Computed values

Measurements on C (Fd-3m) find a smallest direct gap of 7.3 eV (ultraviolet reflectance with Kramers-Kronig analysis). PBEsol0 predicts that diamond (carbon) has a calculated smallest direct gap of 7.655 eV.

HSE06@PBE gives a sheet of Al2SeS a calculated smallest direct gap of 3.523 eV.